Simulation summary

Crystal	Symmetry	measured	Method	Result
CaPd2P2	I4/mmm, tetragonal	-	r2SCAN	elastic modulus c11 189 GPa; elastic modulus c12 64.4 GPa; elastic modulus c13 97.5 GPa; elastic modulus c33 210 GPa; elastic modulus c44 59.7 GPa; elastic modulus c66 34.1 GPa
Sc3RuRh2Ge3	Amm2	-	r2SCAN	electronic density of states at the Fermi level N(EF) 0.36 per eV per atom
Ba3BiRu2O9	P-3m1, trigonal	Ba3BiRu2O9 (C2/c): volume 15.02 Å³/atom (293 K, diffraction)	r2SCAN	volume 14.4 Å³ per atom
FrYS2	R-3m, rhombohedral	-	r2SCAN+rVV10	electron DOS effective mass 1.1 m_e; electron effective density of states (Nc) at 300 K 3.1e+19 cm⁻³; gap to the next-higher conduction band 1.92 eV; effective hole mass 1.3 m_e; hole DOS mass mdh 2.2 m_e; effective density of states for holes at T = 300 K 8.1e+19 cm⁻³
Nb5Ru6Zn	Cmmm, orthorhombic	-	r2SCAN	⟨ε2^inter⟩ (800–2500 nm) 41
SnO(SeO3)	Ima2, orthorhombic	-	r2SCAN	modulus of rigidity (G) 32.3 GPa; elastic modulus (E) 82.6 GPa; Poisson's ratio (μ) 0.28; ρ 4.99 g/cm3; bulk modulus 55.7 GPa; universal anisotropy factor AU 2.1
CaRhPtGe2	I-4m2, tetragonal	-	r2SCAN	ε1 at 633 nm -3.3; dielectric loss factor ε″ at 633 nm wavelength 16
CaCo4Zn8	I4/mmm, tetragonal	-	r2SCAN	bulk resistivity times mean free path along the axis where the product is largest 23.4 ×10⁻¹⁶ Ω m²; transport spin polarisation 68 %